Simulation summary

N12 run on altaite (PbTe), +2.25% uniaxial strain along [110] finished: total energy per atom referenced to zero strain = 2.330 meV/atom, longitudinal stress in uniaxial tension (+) or compression (−) = 1.014 GPa
rVV10 run on Cu2SiO3 (space group Cmc21) finished: unit-cell parameter b = 6.400 Å, unit-cell edge length c = 5.320 Å, D_calc = 4.230 g/cm³, mean nearest-neighbour distance = 1.726 Å, shortest bond length from Cu to its first coordination sphere = 1.895 Å, longest Cu–neighbour distance in the first coordination sphere = 1.897 Å
r2SCAN meta-GGA run on NaAgTe (space group P6₃/mmc) finished: harmonic average of the effective mass of holes over crystal directions = 0.161 m_0
r2SCAN meta-GGA run on BeO (space group F-43m) finished: average volume per atom = 6.8 Å3/atom [measured: BeO (P63mc): volume 6.90 Å³/atom (diffraction)]
DFT-LDA run on full-Heusler Co₂MnGa, +4.5% uniaxial strain along [111], other dimensions held finished: electronic density of states near the Fermi level (within about 0.2 eV) = 0.570 states/eV per atom, mean carrier speed at the Fermi energy = 1.806 10⁵ m/s, spin polarisation in the vicinity of the Fermi level = 80.67 %, largest on-site spin moment = 2.570 μB, total energy per atom referenced to zero strain = 27.05 meV/atom, longitudinal stress in uniaxial tension (+) or compression (−) = 16.85 GPa [measured: unstrained Co2MnGa (L21, Fm-3m): ordered moment 3 μB (for Mn)]
r2SCAN meta-GGA run on scheelite ZrGeO₄ (remark: without LO-TO splitting) finished: highest optical phonon frequency at Γ = 794 1/cm [measured: highest zone-centre phonon 802 cm⁻¹ (powder, Raman spectroscopy)]
DFT (PBEsol) run on GeS₂ (space group I4̄2d), -1.2% uniaxial strain along [110] finished: min. optical phonon freq. at Γ (imag. as negative) = 88.55 1/cm
r²SCAN+rVV10 run on HfNbMoN3 (space group P312) finished: electronic density of states near the Fermi level (within about 0.4 eV) = 0.219 states/eV per atom
DFT (PBEsol) run on InGeTe₂ (space group R3̄m) finished: average volume per atom = 27.4 Å3/atom
DFT (PBEsol) run on CdAl2SeTe3 (space group P1), +1.5% uniaxial strain along [010] finished: total energy per atom referenced to zero strain = 0.625 meV/atom, longitudinal stress in uniaxial tension (+) or compression (−) = 0.448 GPa
optPBE-vdW run on bcc K, +1% biaxial strain in the (001) plane finished: theoretical band gap = 0.00 eV [measured: unstrained K (Im-3m): band gap 0 eV (a metal, no gap)]
PBEsol+SOC run on PbCoCu₂O₄ (space group P4/mmm) finished: electronic density of states near the Fermi level (within about 0.2 eV) = 0.569 states/eV per atom, largest on-site spin moment = 1.355 μB, largest magnitude of the atomic orbital moment μL = 0.089 μB